First-principles data

neutral Mg atom interacting with a neutral Ni atom in vacuum, lowest state found, referenced to the free atoms
functional: scalar-relativistic r2SCAN
remark: not checked against measurements
E_int at R = 0.15 Å: 11282.9 eV
E_int at R = 0.2 Å: 6448.4 eV
E_int at R = 0.25 Å: 4111.6 eV
E_int at R = 0.3 Å: 2706.9 eV
E_int at R = 0.35 Å: 1818.5 eV
E_int at R = 0.4 Å: 1261.5 eV

vacuum-separated Hf0.5Zr0.5O2 (010) slab containing 6 cation layers and constructed from the monoclinic structure (space group P21/c), Hf planes alternating with Zr planes, NH3 coverage: 2 per 27 Å² cell on each face
functional: r2SCAN+rVV10
remark: not checked against measurements; sensitive to the arrangement of H; the k-mesh can miss a band edge
ionization potential (IP) at the face with the higher vacuum level: 4.60 eV
IP (surface with the lower vacuum level): 4.52 eV
electron affinity referenced to the higher of the slab's two vacuum levels: 0.68 eV
E_vac − E_CBM on the side where the vacuum level is lower: 0.60 eV
computed Eg (counting any surface states): 3.92 eV

diamond cubic Si (Fd-3m), B on Si's site next to N on Si's site, charge -1, spin 1/2, about C3v symmetry, nucleus: Si with 4 Si at 2.36 Å, 5.59 Å from the atom with the most spin, mean of 3 alike
functional: PBEsol on HSE06 geometries
remark: sensitive to the k-mesh
site spin magnetisation (Voronoi-cell integration): 0.013 electrons

gaseous Fe(acac), name: (acetylacetonato)iron
functional: binary-encounter-Bethe (BEB) theory on Hartree-Fock orbitals with an ωB97M-V threshold
remark: not checked against measurements; Hartree-Fock's electronic state may differ from DFT's; a ground state's spin is unsure
total electron ionization cross section at 50 eV: 15.3 Å²
total electron ionization cross section at 70 eV: 16.5 Å²
total electron ionization cross section at 100 eV: 16.5 Å²
total electron ionization cross section at 200 eV: 13.7 Å²
total electron ionization cross section at 500 eV: 8.47 Å²
total electron ionization cross section at 1000 eV: 5.26 Å²

ZnGaInO4 (P2/m, #10), V_Zn–H_i complex, no cation disorder, net spin moment per supercell 1 μB in charge state 0 and 0 μB in charge state -1
functional: HISS
remark: one charge is never the lowest (negative U); this method missed its lab check
acceptor ionization energy (0/1−): 1.35 eV
(0/1−) level's depth below the conduction band minimum: 2.70 eV

amorphous SiO2 with 4.1 OH/nm², reaction O-H* + MoCl5 → O-MoCl4* + HCl at a full inhibitor layer of butyl(dimethylamino)dimethylsilane (bound by SiMe2(nBu)(NMe2) + H* → SiC6H15* + C2H7N; 2.1 per nm²), less one molecule per cell,, 10 Pa gas pressure, 1.45 nm² cell
functional: transition-state theory on rev-vdW-DF2//r2SCAN+rVV10
remark: not checked against measurements; one patch of a glass that a learned potential made; the slab has a lower form; with estimated vibrations
log10 of the net rate per site in s⁻¹ at 250 °C, ignoring competing reactions: -1.8
log10 of the net rate per site in s⁻¹ at 400 °C, ignoring competing reactions: -1.6
log10 of the net rate per site in s⁻¹ at 550 °C, ignoring competing reactions: -1.5

clean Co(0001), surface Co atom (bonded to 9 Co, and to S of the adsorbate; 0.1 Å above the adsorbate-free surface's top heavy atom) beside reacted H2S (split into S (on Co) and 2 × H (on Co)), surface coverage 1.19 nm⁻²
functional: RPBE ΔSCF on r2SCAN+rVV10 geometries
remark: its calibration, in a metal, may not carry over; other products may be lower; about the mean of a spin-split line
binding energy Eb of the cobalt 2p3/2 level with respect to the Fermi energy after calibration to one experimental line: 778.25 eV

PdLa (Cmcm, #63), monocrystalline with (100) top facet, current flow along [001], zero surface specularity
functional: r2SCAN + a Boltzmann size-effect model
remark: not checked against measurements; its bulk resistivity comes from a calculation that missed its lab check
square-wire resistivity at 295 K and 5 nm linewidth: 32.2 micro-ohm cm
square-wire resistivity at 295 K and 10 nm linewidth: 24.4 micro-ohm cm
square-wire resistivity at 295 K and 20 nm linewidth: 20.7 micro-ohm cm

Tc–Tc pair (neutral atoms, isolated), lowest electronic state found, unrestricted calculation
functional: scalar-relativistic r2SCAN
⟨S²⟩ at 0.7 Å: 6.00
⟨S²⟩ at 0.8 Å: 2.02
⟨S²⟩ at 0.9 Å: 2.03
⟨S²⟩ at 1 Å: 2.03
⟨S²⟩ at 1.1 Å: 1.02
⟨S²⟩ at 1.2 Å: 2.01

Al8 Mo3 (C2/m), chlorine atom occupying an aluminum lattice site, Al sublattice 4i, first neighbor Mo, first-neighbor distance 2.55 Å, cell choice β = 101°
functional: PBEsol + defect scattering theory
remark: not checked against measurements; only the initial slope, as a whole at.% may add far less; may not be converged with the cell's size
Tr(Δρ0)/(3c) (c → 0): 543 μΩ cm per at.%

NH3 adsorbed on fluorinated hexagonal La2O3(0001), with 15.0 F per nm², coverage 0.83 per nm², intact
functional: rev-vdW-DF2//r2SCAN+rVV10
remark: not checked against measurements; one of several forms of this termination; the surface is metastable, as it has a lower form
adsorption energy, negative when adsorption is favourable: -0.85 eV

diamond-cubic Ge, Si_Ge, charge state q = 0
functional: hybrid DFT (HSE06)
distance between Si and its 4 nearest Ge neighbours: 2.42 Å
radial force constant kr between Si and each of its 4 nearest Ge neighbours: 7.2 eV/Å²

antipolar o-ZrO2 (Pbca) containing 6.25% La and 3.12% Ge on a cation basis plus compensating V_O on 1.56% of the O sublattice, zero external stress, random alloy modelled by one Zr29La2GeO63 SQS
functional: HSE06 on r2SCAN+rVV10 geometries
remark: not checked against measurements
computed Eg (counting any defect levels): 5.14 eV

otherwise hydrogen-terminated silicon (001)-(2×1) with one antimony atom just below the adsorption site, reaction Si2H6(g) → SiH3* + SiH3* (dissociative adsorption) at the two atoms of one dimer (bare Si and bare Si), surface cell area 2.36 nm²
functional: transition-state theory on RPBE//r2SCAN+rVV10
remark: r2SCAN+rVV10 missed its lab check on barriers; a lower path may exist
log10 of the rate in s⁻¹ per unoccupied site for gas-phase reactant at 1 Torr crossing the barrier at 400 °C: -9.6
log10 of the rate in s⁻¹ per unoccupied site for gas-phase reactant at 1 Torr crossing the barrier at 600 °C: -6.9
log10 of the rate in s⁻¹ per unoccupied site for gas-phase reactant at 1 Torr crossing the barrier at 800 °C: -5.2
log10 of the rate in s⁻¹ per unoccupied site for gas-phase reactant at 1 Torr crossing the barrier at 1000 °C: -4.0

sigma-5 (310)[001] symmetric tilt grain boundary in fcc Cu with W impurity, solute concentration at the boundary of 1 atom/0.81 nm²
functional: RPBE
remark: only its sign in r2SCAN was checked against measurements
free-surface minus interface segregation energy per solute atom (Rice-Wang, negative = embrittling), with the most stable site on either fracture surface: 0.08 eV

IrSi (Pnma, #62), freestanding 0.55 nm (100) film, 6 atomic layers thick, terminated on each side by Si 1.00 Å above the next Ir plane before relaxation, current in the [001] direction at 300 K
functional: PBEsol on rescaled r2SCAN geometries
remark: not checked against measurements
ballistic-limit G/W (chemical potential shift Δμ = -0.2 eV): 6.26 G₀/nm
ballistic-limit G/W (chemical potential shift Δμ = -0.1 eV): 4.06 G₀/nm
ballistic-limit G/W (chemical potential shift Δμ = +0.1 eV): 3.87 G₀/nm
ballistic-limit G/W (chemical potential shift Δμ = +0.2 eV): 6.39 G₀/nm

O vacancy in the vicinity of the a-In2O3/a-HfO2 interface, 1.3 Å into the amorphous In2O3 from interface 1, total charge +2, reaction: H in the O vacancy + H on a nearby anion → the vacancy + H2
functional: DFT (r2SCAN)
remark: one path at one site in one model; not checked against measurements
energy of the transition state relative to the final state: 0.23 eV

SiH2I2 adsorbed on hydroxylated bixbyite Y2O3(111), with 3.1 bridging OH per nm², coverage 0.52 per nm², intact
functional: ωB97M-V//r2SCAN+rVV10
remark: not checked against measurements; at best metastable, as a reacted form is lower in r2SCAN+rVV10
adsorption energy, negative when adsorption is favourable: -1.89 eV

bare TiN(100), reaction MoO2Cl2 → MoO2Cl* + Cl* at a full inhibitor layer of trichloro(propyl)silane (bound by Si(nPr)Cl3 → SiC3H7Cl2* + Cl*; 1.7 per nm²), less one molecule per cell,, 1.78 nm² cell, gas at 10 Pa
functional: transition-state theory on r2SCAN+rVV10
remark: not checked against measurements; its electronic state is in doubt; the product can fall back, so it assumes a further step that takes 1 s; with estimated vibrations
log10 of the net rate per site in s⁻¹ at 250 °C, ignoring competing reactions: -8.4
log10 of the net rate per site in s⁻¹ at 400 °C, ignoring competing reactions: -6.3
log10 of the net rate per site in s⁻¹ at 550 °C, ignoring competing reactions: -5.0

polar orthorhombic (Pca21) Hf0.5Zr0.5O2 with Al on 3.12% of the cation sites and Ta on 3.12% of the cation sites, stress-free, one quasi-random Hf15Zr15AlTaO64 cell, single domain, axis 1 the long one and 3 along the polarization as counted from fluorite
functional: DFT-LDA
remark: not checked against measurements
stiffness tensor element c44: 88 GPa
stiffness tensor element c55: 93 GPa
stiffness tensor element c66: 130 GPa

RhTi2 (I4/mmm, #139), orientation-averaged, single crystal, diffuse surface scattering (p = 0)
functional: r2SCAN + spin-orbit coupling + a Boltzmann size-effect model
remark: not checked against measurements; its bulk resistivity comes from a calculation that missed its lab check
resistivity at 295 K for a film thickness of 5 nm: 25.4 micro-ohm cm
resistivity at 295 K for a film thickness of 10 nm: 18.3 micro-ohm cm
resistivity at 295 K for a film thickness of 20 nm: 14.4 micro-ohm cm
resistivity at 295 K for a film thickness of 50 nm: 12.0 micro-ohm cm

layered hexagonal phase of GaN with a scandium cation fraction of 25%, constrained to stay flat, zero external stress, random alloy modelled by one Ga36Sc12N48 SQS
functional: HSE06 on r2SCAN+rVV10 geometries
remark: not checked against measurements
energy relative to the wurtzite phase: 276.1 meV per formula unit

amorphous Al2O3 with 7.2 OH/nm², reaction O-H* + MoF6 → O-MoF5* + HF at a full inhibitor layer of acetic acid (bound by AcOH + OH* → C2H3O2* + H2O; 5.4 per nm²), less one molecule per cell,, 10 Pa gas pressure, 1.11 nm² cell
functional: transition-state theory on rev-vdW-DF2//r2SCAN+rVV10
remark: not checked against measurements; one patch of a glass that a learned potential made; the reference layer relaxed to a lower form; the slab has a lower form; with estimated vibrations
Arrhenius activation energy of the reaction from the adsorbed state at 400 °C: 1.70 eV
decadic logarithm of the rate coefficient in s⁻¹ for reaction out of the adsorbed state at 400 °C: -2.4
log10 of the reverse rate constant in s⁻¹ at 400 °C: 2.6
log10 of the reaction probability per surface collision at 400 °C: -16.1

amorphous In-Ga-Zn oxide (In:Ga:Zn = 1:3:2), O atom (bonded to 1 In and 2 Ga at 1.84 to 2.14 Å), defect-free, quenched sample 7
functional: HSE06 on r2SCAN geometries
remark: such values missed their lab check; a learned potential made the glass
¹⁷O quadrupole coupling C_Q (eQV_zz/h): 5.21 MHz

gaseous dimethyl ether (Me2O), C atom (bonded to 3 H and O; one of 2 alike), single molecule in vacuum
functional: HSE06 ΔSCF on r2SCAN+rVV10 geometries
C 1s ionization potential (IP, relative to vacuum, aligned to one experimental line): 292.26 eV
ΔBE(C 1s) vs. gas-phase CH4 (reference C bonded to 4 H): 1.42 eV

surface reaction CH2C_ads → CH2_ads + C_ads over Ru(10-15)
functional: r2SCAN+rVV10//rev-vdW-DF2
remark: the same calculation in rev-vdW-DF2 missed its lab check
activation energy from the adsorbed reactant: 1.30 eV

wurtzite AlN with 8.33% Ca and 8.33% Si on the cation sublattice, (0001) film, equibiaxial strain +2%, one SQS realization, cell contents Al40Ca4Si4N48
functional: r2SCAN+rVV10
volume per cation: 22.06 Å³
c-to-a ratio: 1.550
internal parameter u averaged over the cell: 0.3877
σin-plane, mean (+ tensile, − compressive): 7.6 GPa

hydroxylated (-111) surface of monoclinic ZrO2, bearing 4.5 bridging OH groups per square nanometre, reaction O-H* + HfCl4 → O-HfCl3* + HCl (first ligand exchange), surface cell area 1.33 nm²
functional: transition-state theory on RPBE//r2SCAN+rVV10
remark: r2SCAN+rVV10 missed its lab check on barriers; a more strongly bound state lies off this path; the products lie above the transition state
log10(k/s⁻¹) from the adsorbed state at 100 °C: -1.7
log10(k/s⁻¹) from the adsorbed state at 200 °C: 1.2
log10(k/s⁻¹) from the adsorbed state at 300 °C: 3.1
log10(k/s⁻¹) from the adsorbed state at 400 °C: 4.5

self-trapped holes (a peroxide at charge +2) in amorphous In-Zn oxide (In:Zn = 5:1), on atoms within a few Å of an O site at the top of the valence band, originally bonded to Zn at 1.87 Å, Zn at 1.88 Å, In at 2.07 Å
functional: HISS
remark: a learned potential made the glass; not checked against measurements, and a related check on crystals missed; a single hole may be bound too weakly; one site in one model
effective U of the defect: -0.58 eV

AlNi (Pm-3m, #221), (201) surface plane, unreconstructed vicinal with (100) terraces ending in Al, minimum-energy edge termination in PBEsol with chemical potentials halfway between their limits, least coordinated site 8-coordinate Al, 0.5 Al missing per repeat compared with bulk and terraces
functional: DFT (PBEsol)
remark: not checked against measurements
work function Φ: 4.37 eV
experiment: AlNi (Pm-3m): work function = 4.8 eV (single crystal, (110) face)

(2×2)-O_fcc/Ir(111) at θ_O = 0.25, C atom (in C10H9Ru; bonded to H, 2 C and Ru; one of 9 alike) of the adsorbed product of the step RuCp2 → C10H9Ru* + H* (RuCp2 dissociates at a C-H bond of a ring), surface coverage 0.98 nm⁻²
functional: r2SCAN+rVV10
remark: the product may have lower forms
bond length d(C-H): 1.08 Å
minimum C–C bond length: 1.42 Å
length of the longest carbon–carbon bond: 1.43 Å
bond length d(C-Ru): 2.16 Å
vertical distance above the highest heavy atom of the adsorbate-free surface: 3.2 Å

clean W(110), reaction [C6H13S]* + Mo(CO)6 → [C6H13S]Mo(CO)5* + CO at a full inhibitor layer of hexanethiol (bound by HexSH → C6H13S* + ½ H2; 6.1 per nm²), less one molecule per cell,, 10 Pa gas pressure, 1.48 nm² cell
functional: transition-state theory on r2SCAN+rVV10
remark: not checked against measurements; a lower path may exist; from a constrained structure, not a true saddle; the reference layer relaxed to a lower form; the top may be a constrained point on the way into the layer; with estimated vibrations
log10 of the prefactor of the reaction from the adsorbed state in s⁻¹ at 250 °C: 12.1
decadic logarithm of the rate coefficient in s⁻¹ for reaction out of the adsorbed state at 250 °C: -18.4